{"compound": "IrLiTe2", "space_group": "P-3m1, #164", "system": "[11-20], [1-100] shear strain component = +4.5%", "method": "DFT-LDA", "remark": "without LO-TO splitting", "highest zone-center phonon [cm⁻¹]": 339}
{"compound": "ordered Rb0.5Na0.5TlBr0.5Cl1.5", "space_group": "Pm, #6", "method": "r2SCAN meta-GGA", "remark": "without LO-TO splitting", "highest zone-center phonon [cm⁻¹]": 161}
{"compound": "SrCaZnAs2", "space_group": "Cmc21", "method": "DFT (PBEsol)", "remark": "without LO-TO splitting", "highest zone-center phonon [cm⁻¹]": 256}
{"compound": "Cu2ZnCl4", "space_group": "P-42m", "system": "on the lattice of Cu2ZnBr4", "method": "AM05", "remark": "without LO-TO splitting", "highest zone-center phonon [cm⁻¹]": 239}
{"compound": "KMg4Sb3", "space_group": "P4/mmm", "method": "DFT (PBEsol)", "remark": "without LO-TO splitting", "highest zone-center phonon [cm⁻¹]": 273}
{"compound": "alpha-tungsten diphosphide", "system": "(100) in-plane biaxial strain of +1.5%", "method": "DFT (PBEsol)", "remark": "without LO-TO splitting", "highest zone-center phonon [cm⁻¹]": 485, "measured": "unstrained WP2 (C2/m): highest zone-centre phonon 508 cm⁻¹ (single crystal, Raman scattering)"}
{"compound": "W4Nb7Mo", "space_group": "I4/mmm", "system": "on the lattice of Ta4Nb7Mo", "method": "r2SCAN meta-GGA", "remark": "without LO-TO splitting", "highest zone-center phonon [cm⁻¹]": 229}
{"compound": "La2NiSb", "space_group": "Amm2, #38", "method": "MACE-MPA-0 (machine-learned potential)", "remark": "without LO-TO splitting", "highest zone-center phonon [cm⁻¹]": 134}
{"compound": "Al2InNP2", "space_group": "P3m1, #156", "system": "4 GPa", "method": "r2SCAN meta-GGA", "remark": "without LO-TO splitting", "highest zone-center phonon [cm⁻¹]": 723}
{"compound": "CdMoN2", "space_group": "P63/mmc, #194", "method": "r2SCAN meta-GGA", "remark": "without LO-TO splitting", "highest zone-center phonon [cm⁻¹]": 674}
{"compound": "AlGa3N3P", "space_group": "R3m, #160", "method": "MACE-MPA-0 (machine-learned potential)", "remark": "without LO-TO splitting", "highest zone-center phonon [cm⁻¹]": 499}
{"compound": "Cu2Sb-type MnAlGe", "space_group": "P4/nmm", "system": "-2% biaxial strain in the (110) plane", "method": "r2SCAN meta-GGA", "remark": "without LO-TO splitting", "highest zone-center phonon [cm⁻¹]": 374}
{"compound": "HfNi2Si2", "space_group": "I4/mmm, #139", "method": "r2SCAN meta-GGA", "remark": "without LO-TO splitting", "highest zone-center phonon [cm⁻¹]": 516}
{"compound": "N8Si3Zr3", "space_group": "R-3m, #166", "method": "HSE06 hybrid DFT", "remark": "without LO-TO splitting", "highest zone-center phonon [cm⁻¹]": 914}
{"compound": "Ag4Te4Ti", "space_group": "I-42m, #121", "method": "DFT (PBEsol)", "remark": "without LO-TO splitting", "highest zone-center phonon [cm⁻¹]": 245}
{"compound": "ClCs4I4Tl", "space_group": "I4, #79", "system": "under uniaxial strain of -1.6% in the [100] direction", "method": "DFT (PBEsol)", "remark": "without LO-TO splitting", "highest zone-center phonon [cm⁻¹]": 110}